Benchmark for Fe2Mo3O8 (P63mc)

### Volume
| source | value | notes |
|---|---|---|
| PBE0 | 11.14 Å³/atom | calculated |
| rVV10 | 11.34 Å³/atom | calculated |
| BLYP | 11.6 Å³/atom | calculated |
| PBEsol | 10.77 Å³/atom | calculated |
| LDA | 10.42 Å³/atom | calculated |
| B3LYP | 11.47 Å³/atom | calculated |
| MS2 | 11.05 Å³/atom | calculated |
| r2SCAN | 11.01 Å³/atom | calculated |
| LAK | 11.28 Å³/atom | calculated |
| vdW-DF3-opt2 | 10.95 Å³/atom | calculated |
| r²SCANh | 11.04 Å³/atom | calculated |
| HSE06 | 11.13 Å³/atom | calculated |
| r²SCAN+rVV10 | 10.89 Å³/atom | calculated |
| PBE | 11.2 Å³/atom | calculated |
| measured | 11.16 Å³/atom | diffraction |
| measured | 11.20 Å³/atom | diffraction |

### Band gap
| source | value | notes |
|---|---|---|
| optB86b-vdW | 0.00 eV | calculated |
| PBEsol | 0.00 eV | calculated |
| rev-vdW-DF2 | 0.00 eV | calculated |
| LAK, on the r²SCAN+U structure | 0.26 eV | calculated |
| revPBE | 0.00 eV | calculated |
| r²SCAN+D4 | 0.00 eV | calculated |
| LDA | 0.00 eV | calculated |
| PBE0 | 2.83 eV | calculated |
| HSE06 | 2.04 eV | calculated |
| mTASK, on the r²SCAN+U structure | 0.46 eV | calculated |
| r2SCAN | 0.00 eV | calculated |
| r²SCANh | 1.13 eV | calculated |
| PBE | 0.00 eV | calculated |
| vdW-DF2 | 0.00 eV | calculated |
| measured | 1.0 eV | polar hexagonal A2Mo3O8 (kamiokite type), single crystal, optical transmittance |
| measured | 1.08 eV | 300 K, ellipsometry |

### Lattice constant c
| source | value | notes |
|---|---|---|
| PBE0 | 10.14 Å | calculated |
| PBE | 9.955 Å | calculated |
| r²SCAN0 | 10.1 Å | calculated |
| HSE06 | 10.14 Å | calculated |
| vdW-DF-cx | 9.806 Å | calculated |
| r2SCAN | 9.926 Å | calculated |
| vdW-DF3-opt2 | 9.821 Å | calculated |
| LAK | 9.873 Å | calculated |
| rev-vdW-DF2 | 9.842 Å | calculated |
| LDA | 9.606 Å | calculated |
| PBEsol | 9.786 Å | calculated |
| AM05 | 9.82 Å | calculated |
| BEEF-vdW | 10.02 Å | calculated |
| revPBE | 10.06 Å | calculated |
| measured | 10.061 Å | hexagonal polar, 275 K, neutron powder diffraction |
| measured | 10.054 Å | hexagonal kamiokite, paramagnetic, 300 K, powder X-ray diffraction refinement |
| measured | 10.06 Å | kamiokite |
| measured | 10.054 Å | diffraction |

### Density
| source | value | notes |
|---|---|---|
| r²SCAN+U | 5.98 g/cm³ | calculated |
| r²SCANh | 6.11 g/cm³ | calculated |
| r2SCAN | 6.12 g/cm³ | calculated |
| measured | 6.02 g/cm³ | kamiokite, X-ray density from cell |
| measured | 5.96 g/cm³ | kamiokite, measured specific gravity |

### Lattice constant a
| source | value | notes |
|---|---|---|
| HSE06 | 5.743 Å | calculated |
| LDA | 5.708 Å | calculated |
| PBEsol | 5.748 Å | calculated |
| PBE0 | 5.743 Å | calculated |
| LAK | 5.856 Å | calculated |
| revTPSS | 5.775 Å | calculated |
| r²SCAN0 | 5.724 Å | calculated |
| AM05 | 5.747 Å | calculated |
| r2SCAN | 5.774 Å | calculated |
| PBE | 5.812 Å | calculated |
| r²SCAN+D4 | 5.765 Å | calculated |
| vdW-DF2 | 5.937 Å | calculated |
| r²SCAN+rVV10 | 5.763 Å | calculated |
| optB86b-vdW | 5.787 Å | calculated |
| measured | 5.781 Å | kamiokite |
| measured | 5.782 Å | single crystal, 300 K, synchrotron single-crystal XRD |
| measured | 5.773 Å | diffraction |